Task: estimate the PBE+D3(BJ) result for GaSbP2 (P-4m2).
Answer: volume 24.4 Å³ per atom

Q: What does PET-OMAD-S (machine-learned potential) give for SiO2 (P6222) (-1% biaxial strain in the (0001) plane)?
A: The volume is 13.7 Å³ per atom.
When unstrained SiO2 (P6222) is measured, the volume is 13.23 Å³/atom (diffraction).

Q: What does PBEsol give for HfWO5 (Pm) (+1.5% biaxial strain in the (100) plane)?
A: The volume is 13.9 Å³ per atom.

Q: What does PBE give for AlLuO3 (R32)?
A: The volume is 11.1 Å³ per atom.

Q: What does rigid-ion Morse (force field) give for cubic TiBaO3 (+1% strain applied along the [110] axis)?
A: The volume is 12.9 Å³ per atom.
Measurements on unstrained TiBaO3 (Pm-3m) find a volume of 12.86 Å³/atom (diffraction).

Task: estimate the PBEsol result for CoPdOS (R3m) (+2.4% strain applied along the [0001] axis).
Answer: volume 12.6 Å³ per atom

Q: What does MACE-MPA-0 (machine-learned potential) give for In2O3 (Pnma)?
A: The volume is 12.5 Å³ per atom.
When In2O3 (R-3c) is measured, the volume is 12.61 Å³/atom (diffraction).

Task: estimate the SCAN result for PbLi3 (Fm-3m).
Answer: volume 18.4 Å³ per atom
Measurements on it find a volume of 18.69 Å³/atom (diffraction).

Task: estimate the PBEsol result for Sc2In3Al2N7 (R3m) (+0.5% uniaxial strain along [0001]).
Answer: volume 11.0 Å³ per atom

Q: What does PBEsol give for NiCo3Si4 (R3)?
A: The volume is 10.7 Å³ per atom.

Task: estimate the MACE-MPA-0 (machine-learned potential) result for SnIn (C2/m) (remark: doubtful).
Answer: volume 27.4 Å³ per atom

Task: estimate the PBE result for ordered Cd0.5Zn0.5O (R-3m).
Answer: volume 11.8 Å³ per atom

Q: What does PBE give for Pt2As (P4/nmm)?
A: The volume is 17.2 Å³ per atom.

Q: What does PBE+D3(BJ) give for GaIn2Se2S (Cm) (+2.4% equibiaxial strain in (100))?
A: The volume is 27.6 Å³ per atom.

Task: estimate the optB88-vdW result for C (Fmmm) (-1% strain applied along the [100] axis).
Answer: volume 8.7 Å³ per atom
Measurements on unstrained C (Fmmm) find a volume of 8.74 Å³/atom (diffraction).

Task: estimate the SCAN result for cubic SrSnO3 (Pm-3m).
Answer: volume 13.4 Å³ per atom
As measured, SrSnO3 (Pnma) has a volume of 13.13 Å³/atom (diffraction).

Task: estimate the GFN1-xTB (tight binding) result for Nb (Im-3m).
Answer: volume 19.1 Å³ per atom
When it is measured, the volume is 18.56 Å³/atom (diffraction).

Q: What does PBE give for 4H-Ge?
A: The volume is 24.0 Å³ per atom.
In experiments on Ge (Fd-3m), the volume is 22.64 Å³/atom (298 K, diffraction).

Task: estimate the PET-OMAD-S (machine-learned potential) result for MoTi4N5 (R-3m) (+3% strain applied along the [0001] axis).
Answer: volume 9.5 Å³ per atom

Task: estimate the SevenNet-0 (machine-learned potential) result for Sr2OBr2 (Cmmm).
Answer: volume 27.5 Å³ per atom

Q: What does LDA give for ordered Cd0.5Zn0.5Se (R3m) (-1% equibiaxial strain in (0001))?
A: The volume is 24.1 Å³ per atom.

Q: What does LDA give for beta-HgCu2I4?
A: The volume is 30.3 Å³ per atom.
In experiments on it, the volume is 32.45 Å³/atom (diffraction).

Task: estimate the EAM (force field) result for AlFeCo2 (Cmcm).
Answer: volume 12.2 Å³ per atom

Q: What does PBE give for AlYScN3 (P3m1)?
A: The volume is 11.5 Å³ per atom.

Q: What does PET-OMAD-S (machine-learned potential) give for ordered Sn0.25Si0.75 (P-3m1)?
A: The volume is 23.3 Å³ per atom.

Q: What does RPBE give for ordered Ta0.5Nb0.5Sb (Imm2)?
A: The volume is 21.8 Å³ per atom.

Task: estimate the PBE result for ordered Mg0.5Cd0.5Ag (Fm-3m).
Answer: volume 18.9 Å³ per atom
Experimentally, it has a volume of 18.29 Å³/atom (diffraction).

Q: What does PBEsol give for GePb5C5Sn (Cm) (+2% equibiaxial strain in (001))?
A: The volume is 20.4 Å³ per atom.

Q: What does MACE-MPA-0 (machine-learned potential) give for AlGa2N3 (P3m1) (P3m1 chemical order, 17% hetero-pairs)?
A: The volume is 11.3 Å³ per atom.

Task: estimate the PET-MAD-S 1.6 (machine-learned potential) result for ordered Hf0.25Ti0.75O2 (C2/m) (+2% equibiaxial strain in (100)).
Answer: volume 11.1 Å³ per atom

Task: estimate the MACE-MPA-0 (machine-learned potential) result for rutile HfO2 (P42/mnm).
Answer: volume 12.7 Å³ per atom
In the lab, HfO2 (P21/c) shows a volume of 11.53 Å³/atom (diffraction).

Q: What does PBE give for SrAg4PbO4 (C2) (-3% biaxial strain in the (010) plane)?
A: The volume is 18.9 Å³ per atom.